First-principles data

According to r2SCAN, NaZnSiO3(OH) [No. 19] has a net magnetization of 0.00 μB/atom. At the r2SCAN level, LiSc3C4 (lithium scandium carbide) [No. 71] shows a ΔEf of -0.47 eV/atom. At the r2SCAN level, KAlF4 [Cmcm] shows a static k value of 4.9. At the r2SCAN level, ordered AgTe0.5S1.5 [No. 9] shows an ε∞ of 8.95. At the HSE06 level, KPO3 [No. 160] shows a volume of 18.2 Å^3/atom. In the lab, KPO3 (Pnma) shows a volume of 17.11 Å³/atom (diffraction). At the r2SCAN level, Li6ScAl2 intermetallic [No. 164] shows a volume of 17.1 Å^3/atom. According to Boltzmann transport at a constant relaxation time (r²SCAN's bands fitted to HSE06's, with spin-orbit coupling), ZrCl2 (zirconium chloride) [No. 12] (temperature: 600, bands: hse06, doping: 20) has an n-type Seebeck coefficient S (CRTA, n = 10²⁰ cm⁻³, T = 600 K) of -342 μV/K, an inertial (conductivity) effective mass at 600 K with 10²⁰ electrons/cm³ of 0.74 m_e, an n-type Nv*K* at 600 K and a carrier density of 10²⁰ cm⁻³ of 9.4, a peak thermoelectric power factor (PF) for electrons at 600 K with a constant relaxation time of 10 fs of 80.8 μW/(cm K²), a peak thermoelectric power factor (PF) for electrons along the most favorable axis at 600 K with a constant relaxation time of 10 fs of 242.5 μW/(cm K²) and a best-to-worst-axis S²σ ratio at 600 K, at the electron concentration that maximises the best-axis S²σ of 973.7. According to r2SCAN, K3NaMgCl6 (potassium sodium magnesium chloride) [No. 167] has a calculated density of 2.17 g cm⁻³, an energy above the lowest-energy combination of other phases of -9 meV atom⁻¹ and an E_coh per atom of 3.41 eV/atom.